Compound & Symmetry & System & observed & Theory & Remark & Maximum zone-center phonon frequency (no LO-TO splitting) [cm⁻¹] \\
\hline
Hf2V3Pt & R-3m, rhombohedral & - & - & PET-OMAD-S (machine-learned potential) & without LO-TO splitting & 317 \\
K2CuBi & Cmcm, orthorhombic & - & - & r²SCAN & without LO-TO splitting & 218 \\
TaFe2In & Fm-3m, cubic & - & - & HSE06 & without LO-TO splitting & 290 \\
Nb6C2ON3 & Cm, monoclinic & -2.4% biaxial strain in the (001) plane & - & GGA-PBEsol & without LO-TO splitting & 762 \\
AcAg2BSe3S & P1 & - & - & PET-OMat-S (machine-learned potential) & without LO-TO splitting & 633 \\
SrCu & R-3m, rhombohedral & -3% uniaxial strain along [0001], other dimensions held & - & SevenNet-l3i5 (machine-learned potential) & without LO-TO splitting & 201 \\
Rb2PdSe2 & Immm, orthorhombic & - & - & GGA-PBEsol & without LO-TO splitting & 234 \\
ZnTe & - & -1.5% biaxial strain in the (001) plane & unstrained ZnTe (zinc blende, F-43m): highest zone-centre phonon 177 cm⁻¹ (single crystal, 300 K, off-resonance Raman) & GGA-PBEsol & without LO-TO splitting & 186 \\
CsCl-type RhGa & - & - & - & GGA-PBEsol & without LO-TO splitting & 193 \\
CsRbTeF6 & P3, trigonal & - & - & PET-MAD-S 1.6 (machine-learned potential) & without LO-TO splitting & 527 \\
Sr4PtPd & C2/m & - & - & optB88-vdW & without LO-TO splitting & 130 \\
TiAlO3 & R-3, rhombohedral & -0.5% biaxial strain in the (0001) plane & - & GGA-PBEsol & without LO-TO splitting & 720 \\
Au3VSe4 & P-43m, cubic & - & - & HSE06 & without LO-TO splitting & 298 \\
SrAgGe3 & I4mm, tetragonal & - & - & GGA-PBEsol & without LO-TO splitting & 209 \\
AlBiO3 & C2/m, monoclinic & +2% biaxial strain in the (001) plane, other dimensions held & - & r²SCAN & without LO-TO splitting & 641 \\
In3Al4P4As3 & R3m, rhombohedral & at 4 GPa & - & PET-OMat-S (machine-learned potential) & without LO-TO splitting & 458 \\
CdSnP2 chalcopyrite & - & +4.5% shear strain between [001] and [100] & - & HSE06 & without LO-TO splitting & 354 \\
CaTeF6 & C2/m, monoclinic & - & - & SevenNet-l3i5 (machine-learned potential) & without LO-TO splitting & 501 \\
AsSeCl & P3m1, trigonal & at 1 GPa & - & r2SCAN+D3(BJ) & without LO-TO splitting & 284 \\
ScZrRuIr & F-43m, cubic & - & - & HSE06 & without LO-TO splitting & 270 \\
wolframite-type NiMoO4 & P2/c & -2.4% uniaxial strain along [100] & unstrained NiMoO4 (P2/c): highest zone-centre phonon 852 cm⁻¹ (polycrystal, 295 K, Raman spectroscopy) & HSE06 & not the ground state; without LO-TO splitting & 907 \\
LaYCdZn & P4mm, tetragonal & - & - & GGA-PBEsol & without LO-TO splitting & 140 \\
Ca6ZrSe8 & Fm-3m & at 1 GPa & - & GGA-PBEsol & without LO-TO splitting & 267 \\
ordered Ti2Sn0.5Ge0.5AsTe2 & I-42m, tetragonal & - & - & r2SCAN+D3(BJ) & without LO-TO splitting & 273 \\